DFT results

Task: estimate the GFN1-xTB (tight binding) result for orthorhombic AsGa₃P₂ (space group Imm2).
Answer: Debye temperature from elastic constants 343.5 K

Task: estimate the DFT-PBEsol result for Ga2PSb (space group P-4m2).
Answer: crystallographic density Dx 5.037 g cm⁻³, mean nearest-neighbor separation 2.459 Å, cell parameter a 4.076 Å, lattice parameter c 5.797 Å and average distance from the P site to its 4 nearest neighbors 2.414 Å

Q: What does HSE06@PBE give for beta-N₄Si₃ (space group P6₃/m) ((0001)-plane biaxial strain: -0.75%)?
A: The calculated energy gap is 5.6 eV.
In experiments on unstrained N4Si3 (amorphous), the band gap is 5.0 eV (stoichiometric).

Q: What does DFT-PBE give for hexagonal AlBMn₆Sb (space group P6̄) (ferromagnetically ordered)?
A: The heat of formation is 0.0 eV per atom.

Q: What does PET-MAD-S 1.6 (machine-learned potential) give for cubic LaAlO3 (space group Pm-3m) (+4.5% biaxial strain in the (111) plane)?
A: The min. optical phonon freq. at Γ (imag. as negative) is 58.74 cm⁻¹.

Task: estimate the PET-OMat-S (machine-learned potential) result for monoclinic O₄TiW (space group P2₁/c) (uniaxial strain ε = +2% along [100]).
Answer: mean atomic volume 12 Å³/atom

Task: estimate the r²SCAN+D3(BJ) result for monoclinic Br₄Si (space group P2₁/c).
Answer: direction-averaged hole mass mh (harmonic mean) 2.548 m0

Task: estimate the DFT-PBEsol result for rhombohedral InNi₂O₆Sb (space group R3) ((0001)-plane biaxial strain: +1%).
Answer: maximum atom-resolved spin moment 1.386 Bohr magnetons, elastic strain energy 1.785 meV/atom and average in-plane normal stress (+ tensile, − compressive) 2.809 GPa
Experiment gives unstrained InNi2O6Sb (trigonal corundum-related Ni3TeO6 type, R3) an ordered moment of 1.89 μB (for Ni, 1.7 K, neutron powder diffraction).

Task: estimate the DFT-PBEsol result for tetragonal AlGaN₂ (space group P4/mmm) ((001)-plane biaxial strain: +1.6%).
Answer: strain perpendicular to the (001) plane -1.343 %

Q: What does DFT-PBE give for tetragonal HgNi₂Si (space group P4/mmm) (under an applied pressure of 4 GPa)?
A: The volumetric change is -2.734 %.

Task: estimate the DFT-PBE result for orthorhombic N₂OSi₂ (space group Cmc2₁) (uniaxial strain ε = -2.4% along [100]) (remark: doubtful).
Answer: direction-averaged hole mass mh (harmonic mean) 3.103 m0

Q: What does rVV10 give for GeBiSbTe4 (space group R-3m) (+1% uniaxial strain along [1-100])?
A: The mean atomic volume is 33 Å³/atom.

Q: What does PBE+D3(BJ) give for hexagonal S₂Ta (space group P6₃/mmc) (cell parameters taken from TaSe₂)?
A: The near-Fermi-level density of states (DOS, window half-width ≈ 0.2 eV) is 0.813 states/eV per atom.

Task: estimate the optB88-vdW result for NbWS4 (space group P-6m2) (on the lattice of NbWSe4).
Answer: near-Fermi-level density of states (DOS, window half-width ≈ 0.2 eV) 0.519 states/eV per atom

Q: What does rev-vdW-DF2 give for trigonal C₃GeSn₄ (space group P3m1)?
A: The mean atomic volume is 19 Å³/atom.

Q: What does PBE+U give for orthorhombic Cr₃Li₂O₈W (space group Cmc2₁)?
A: The mean atomic volume is 11 Å³/atom.